[DFT-PBE] CoFe (space group Cmmm, no. 65): lattice constant a = 2.835 Å, b-axis length = 4.016 Å, lattice parameter c = 12.07 Å, ρ = 8.320 g/cm3, mean nearest-neighbor separation = 2.449 Å, minimum pair distance r_min around Co sites = 2.443 Å; vs observed: CoFe (phase not stated): density = 8031 kg/m³
[DFT-r2SCAN] CoPdSbAs (space group Pmm2, no. 25), biaxial ε_∥ = +1.2%, (001) plane: lattice constant a = 3.817 Å, b-axis length = 5.430 Å, lattice parameter c = 6.627 Å, ρ = 8.755 g/cm3, mean nearest-neighbor separation = 2.500 Å, shortest bond length from Pd to its first coordination sphere = 2.639 Å
[DFT-r2SCAN] Pb3SnTi2O9 (space group Cmmm): lattice constant a = 5.642 Å, b-axis length = 16.91 Å, lattice parameter c = 3.997 Å, ρ = 8.534 g/cm3, mean nearest-neighbor separation = 2.100 Å, shortest bond length from Sn to its first coordination sphere = 1.999 Å
[PBE+D3(BJ)] WMoSe4 (space group P-3m1, no. 164), -1% uniaxial deformation along [11-20]: lattice constant a = 3.276 Å, lattice parameter c = 25.56 Å, ρ = 8.380 g/cm3, mean nearest-neighbor separation = 2.527 Å, shortest bond length from W to its first coordination sphere = 2.531 Å, maximum distance from W to its first-shell neighbors = 2.538 Å
[DFT-r2SCAN] Ag2MgHgAs2S6 (space group P1, no. 1), -1.5% uniaxial deformation along [100]: lattice constant a = 6.456 Å, b-axis length = 6.583 Å, lattice parameter c = 7.795 Å, ρ = 4.897 g/cm3, mean nearest-neighbor separation = 2.345 Å, shortest bond length from S to its first coordination sphere = 2.239 Å
[DFT-PBEsol] YGaO3 (space group P63/mmc), at 3 GPa: lattice constant a = 3.491 Å, lattice parameter c = 11.42 Å, ρ = 5.694 g/cm3, mean nearest-neighbor separation = 1.974 Å, average of the 6 shortest interatomic distances from the Y site = 2.243 Å
[DFT-r2SCAN] B19 MoIr (space group Pmma, no. 51), +2% uniaxial deformation along [010]: lattice constant a = 4.416 Å, b-axis length = 2.817 Å, lattice parameter c = 4.810 Å, ρ = 16.00 g/cm3, mean nearest-neighbor separation = 2.720 Å, shortest bond length from Mo to its first coordination sphere = 2.720 Å; vs observed: MoIr (Pmma): a = 4.429, b = 2.752, c = 4.804 Å (polycrystal, X-ray powder diffraction, on the paper's own axes)
[DFT-PBEsol] tetragonal WO3 (space group P4/ncc), at 8 GPa: lattice constant a = 5.104 Å, lattice parameter c = 7.697 Å, ρ = 7.680 g/cm3, mean nearest-neighbor separation = 1.830 Å, shortest bond length from O to its first coordination sphere = 1.771 Å, maximum distance from O to its first-shell neighbors = 1.889 Å; vs observed: WO3 (P21/c) at ambient pressure: density = 7.16 g/cm³ (crystalline, approximate); WO3 (P4/ncc) at ambient pressure: a = 5.288, c = 7.863 Å (diffraction)
[DFT-PBEsol] CuTe (space group P63/mmc), at 2.5 GPa: lattice constant a = 4.207 Å, lattice parameter c = 18.31 Å, ρ = 6.786 g/cm3, mean nearest-neighbor separation = 2.482 Å, first-shell ⟨d⟩ at the Te site = 2.538 Å; vs observed: CuTe (orthorhombic, Pmmn) at ambient pressure: density = 7.09 g/cm³ (298 K)
[DFT-PBE] MgZn2O3 (space group P3m1): lattice constant a = 3.271 Å, lattice parameter c = 7.976 Å, ρ = 4.563 g/cm3, mean nearest-neighbor separation = 1.995 Å, shortest bond length from O to its first coordination sphere = 1.986 Å, maximum distance from O to its first-shell neighbors = 2.010 Å
[DFT-r2SCAN] HgZn5Se6 (space group Pm, no. 6): lattice constant a = 7.047 Å, b-axis length = 4.058 Å, lattice parameter c = 9.975 Å, ρ = 5.828 g/cm3, mean nearest-neighbor separation = 2.466 Å, interaxial angle β in the conventional cell = 90.13 °
[DFT-PBE] tetragonal LaOCl (space group P4/nmm), +1.5% biaxial strain in the (001) plane: lattice constant a = 4.191 Å, lattice parameter c = 6.860 Å, ρ = 5.246 g/cm3, mean nearest-neighbor separation = 2.650 Å, shortest bond length from O to its first coordination sphere = 2.407 Å, maximum distance from O to its first-shell neighbors = 2.407 Å; vs observed: unstrained LaOCl (P4/nmm): a = 4.119, c = 6.883 Å (298 K), density = 5.41 g/cm³
[DFT-PBE] Sr2RuNbO6 (space group P4/mmm, no. 123), +1% uniaxial deformation along [110]: lattice constant a = 4.043 Å, lattice parameter c = 7.965 Å, ρ = 5.934 g/cm3, mean nearest-neighbor separation = 2.140 Å, shortest bond length from Sr to its first coordination sphere = 2.714 Å, maximum distance from Sr to its first-shell neighbors = 2.967 Å
[DFT-PBEsol] CdZnC4N4S4 (space group I-4, no. 82), biaxial ε_∥ = +1.2%, (001) plane: lattice constant a = 11.16 Å, lattice parameter c = 4.572 Å, ρ = 2.392 g/cm3, mean nearest-neighbor separation = 1.460 Å, shortest bond length from C to its first coordination sphere = 1.175 Å, maximum distance from C to its first-shell neighbors = 1.175 Å; vs observed: unstrained CdZnC4N4S4 (I-4): a = 11.135, c = 4.376 Å (X-ray diffraction)
[DFT-PBEsol] GaAlP2 (space group P3m1, no. 156): lattice constant a = 3.847 Å, lattice parameter c = 6.334 Å, ρ = 3.245 g/cm3, mean nearest-neighbor separation = 2.360 Å
[DFT-PBEsol] W3MoSi8 (space group C2/m, no. 12), +0.75% uniaxial deformation along [010]: lattice constant a = 12.37 Å, b-axis length = 3.224 Å, lattice parameter c = 8.440 Å, ρ = 8.992 g/cm3, mean nearest-neighbor separation = 2.590 Å, shortest bond length from Si to its first coordination sphere = 2.577 Å
[PBE+U] MgCo2O3 (space group Immm): lattice constant a = 3.029 Å, b-axis length = 4.144 Å, lattice parameter c = 9.094 Å
[DFT-PBEsol] Sc2InAl2N5 (space group C2/m): lattice constant a = 10.12 Å, b-axis length = 3.101 Å, lattice parameter c = 7.606 Å, ρ = 5.258 g/cm3, mean nearest-neighbor separation = 2.100 Å, interaxial angle β in the conventional cell = 119.5 °
[DFT-PBE] SnP3 (space group R-3m): lattice constant a = 7.460 Å, lattice parameter c = 10.77 Å, ρ = 4.061 g/cm3, mean nearest-neighbor separation = 2.354 Å, shortest bond length from Sn to its first coordination sphere = 2.709 Å, maximum distance from Sn to its first-shell neighbors = 2.968 Å; vs observed: a = 7.367 Å (XRD), density = 4.1 g/cm³ (273 K)
[PBE+D3(BJ)] CuO (space group P6_3/mmc, no. 194): lattice constant a = 3.205 Å, lattice parameter c = 17.00 Å, ρ = 5.242 g/cm3, mean nearest-neighbor separation = 1.851 Å, shortest bond length from Cu to its first coordination sphere = 1.850 Å, maximum distance from Cu to its first-shell neighbors = 1.851 Å; vs observed: CuO (tenorite, C2/c): density = 6.5 g/cm³ (mineral specific gravity)
[DFT-PBE] Li3CuO3 (space group P42/mnm): lattice constant a = 8.771 Å, lattice parameter c = 3.611 Å, ρ = 3.165 g/cm3, mean nearest-neighbor separation = 1.885 Å; vs observed: a = 8.71, c = 3.58 Å (Li3AuO3 type, powder, X-ray diffraction), density = 3.17 g/cm³ (Li3AuO3 type, powder)
[DFT-PBEsol] LiAgGa2S4 (space group I-42m), -1.2% biaxial strain in the (001) plane: lattice constant a = 5.179 Å, lattice parameter c = 11.88 Å, ρ = 3.986 g/cm3, mean nearest-neighbor separation = 2.322 Å, shortest bond length from Ga to its first coordination sphere = 2.284 Å, maximum distance from Ga to its first-shell neighbors = 2.284 Å
[DFT-PBE] Bi3AlO6 (space group R3, no. 146), biaxial ε_∥ = -1.5%, (0001) plane: lattice constant a = 5.738 Å, lattice parameter c = 15.22 Å, ρ = 8.605 g/cm3, mean nearest-neighbor separation = 2.070 Å, shortest bond length from O to its first coordination sphere = 1.924 Å, maximum distance from O to its first-shell neighbors = 2.011 Å
[PBE+U] Li2MnNiO3 (space group P2_12_12_1, no. 19): lattice constant a = 5.970 Å, b-axis length = 6.000 Å, lattice parameter c = 8.452 Å
[PBE+D3(BJ)] WReSe4 (space group P2_1/m, no. 11), under an applied pressure of 6 GPa: lattice constant a = 5.813 Å, b-axis length = 3.227 Å, lattice parameter c = 11.94 Å, ρ = 10.25 g/cm3, mean nearest-neighbor separation = 2.505 Å
[DFT-PBE] LiAgNb2O6 (space group R3, no. 146), biaxial ε_∥ = +1.2%, (0001) plane: lattice constant a = 5.415 Å, lattice parameter c = 15.23 Å, ρ = 5.109 g/cm3, mean nearest-neighbor separation = 1.986 Å, shortest bond length from O to its first coordination sphere = 1.904 Å, maximum distance from O to its first-shell neighbors = 1.912 Å
[DFT-PBE] HfNb2VC4 (space group R3m), -1% biaxial strain in the (0001) plane: lattice constant a = 3.120 Å, lattice parameter c = 30.91 Å, ρ = 8.860 g/cm3, mean nearest-neighbor separation = 2.196 Å, shortest bond length from Nb to its first coordination sphere = 2.218 Å, maximum distance from Nb to its first-shell neighbors = 2.231 Å
[DFT-PBEsol] Ba2ZrTiO6 (space group P4/mmm, no. 123), biaxial ε_∥ = +2.4%, (001) plane: lattice constant a = 5.902 Å, lattice parameter c = 4.057 Å, ρ = 5.989 g/cm3, mean nearest-neighbor separation = 2.202 Å, shortest bond length from Zr to its first coordination sphere = 2.028 Å, maximum distance from Zr to its first-shell neighbors = 2.150 Å
[PBE+U] Sr2CrAl3O8 (space group P2_1, no. 4): lattice constant a = 5.254 Å, b-axis length = 9.009 Å, lattice parameter c = 8.444 Å, interaxial angle β in the conventional cell = 92.10 °
[DFT-PBEsol] Mo5As4 (space group I4/m): lattice constant a = 9.572 Å, lattice parameter c = 3.246 Å, ρ = 8.704 g/cm3, mean nearest-neighbor separation = 2.512 Å, shortest bond length from Mo to its first coordination sphere = 2.479 Å, maximum distance from Mo to its first-shell neighbors = 2.795 Å; vs observed: a = 9.601, c = 3.278 Å (Ti5Te4 type)
[DFT-PBE] δ-ZrH2: lattice constant a = 4.808 Å, ρ = 5.574 g/cm3, mean nearest-neighbor separation = 2.082 Å; vs observed: ZrH2 (fct, I4/mmm): density = 5.61 g/cm³
[DFT-PBE] Ti4Si3Ge (space group P2/m, no. 10), -0.75% uniaxial deformation along [100]: lattice constant a = 4.332 Å, b-axis length = 3.661 Å, lattice parameter c = 7.607 Å, ρ = 4.807 g/cm3, mean nearest-neighbor separation = 2.626 Å, shortest bond length from Si to its first coordination sphere = 2.602 Å